Computed values

SrNiH3 (Cmcm, No. 63) by DFT-r2SCAN -> shear modulus μ 29 GPa, elastic modulus (E) 74 GPa
ZrSnO4 (Pmn21, No. 31) by DFT-r2SCAN -> shear modulus μ 98 GPa, elastic modulus (E) 254 GPa
BiGeTe3 (R-3, No. 148) by r2SCAN+rVV10 -> shear modulus μ 14 GPa, elastic modulus (E) 35 GPa
Ti5Si3 (I4/mcm) by DFT-r2SCAN -> shear modulus μ 81.7 GPa, elastic modulus (E) 207 GPa; vs lab value: Ti5Si3 (P63/mcm): shear modulus = 96 GPa (single crystal, Hill average of elastic constants measured by resonance), Young's modulus = 235 GPa (polycrystal, nanoindentation at 50 mN)
Co7Ni8Ga (P4/mmm, No. 123) by DFT-r2SCAN -> shear modulus μ 79 GPa, elastic modulus (E) 209 GPa
CuNb2O6 (I222) by r2SCAN+U -> shear modulus μ 82 GPa
BaLaGaO4 (P212121) by DFT-r2SCAN -> shear modulus μ 49 GPa, elastic modulus (E) 128 GPa
ZnGa3SnN5 (P21) by DFT-r2SCAN -> shear modulus μ 94 GPa, elastic modulus (E) 239 GPa
BiSnTe (P-3m1, No. 164) by DFT-r2SCAN -> shear modulus μ 28 GPa, elastic modulus (E) 68 GPa
CaTaS3 (Pnma, No. 62) by DFT-r2SCAN -> shear modulus μ 41 GPa, elastic modulus (E) 103 GPa
epsilon-Ti2N (P42/mnm) by DFT-PBEsol -> shear modulus μ 128 GPa, elastic modulus (E) 321 GPa
Mg2HgTe3 (I-4m2, No. 119) by DFT-r2SCAN -> shear modulus μ 14 GPa, elastic modulus (E) 36 GPa
K5OCl (C2/c, No. 15) by r2SCAN+rVV10 -> shear modulus μ 6 GPa, elastic modulus (E) 16 GPa
WSeS (R3m) by r2SCAN+rVV10 -> shear modulus μ 40 GPa, elastic modulus (E) 98 GPa
BaN2 (Pbcn, No. 60) by DFT-r2SCAN -> shear modulus μ 14 GPa, elastic modulus (E) 38 GPa
SbAsSe3 (P21/c, No. 14) by DFT-r2SCAN -> shear modulus μ 9 GPa, elastic modulus (E) 22 GPa
Ag3TaS4 (P-43m, No. 215) by DFT-r2SCAN -> shear modulus μ 11 GPa, elastic modulus (E) 28 GPa
TiSiO4 (I41/amd), no spin by DFT-r2SCAN -> shear modulus μ 109 GPa, elastic modulus (E) 284 GPa
Hf31C16N16 (R3m, No. 160) by DFT-r2SCAN -> shear modulus μ 190 GPa, elastic modulus (E) 456 GPa
Li2ZrBi2 (P-3m1, No. 164) by DFT-r2SCAN -> shear modulus μ 25 GPa, elastic modulus (E) 63 GPa
SrZn2N2 (P-3m1) by DFT-r2SCAN -> shear modulus μ 83 GPa, elastic modulus (E) 203 GPa
Sm4Ti3O12 (R-3, No. 148) by DFT-r2SCAN -> shear modulus μ 90 GPa, elastic modulus (E) 232 GPa
BaSn2 (P-3m1, No. 164) by DFT-r2SCAN -> shear modulus μ 22 GPa, elastic modulus (E) 55 GPa
Re6OsPt (P-6m2) by DFT-r2SCAN -> shear modulus μ 207 GPa, elastic modulus (E) 525 GPa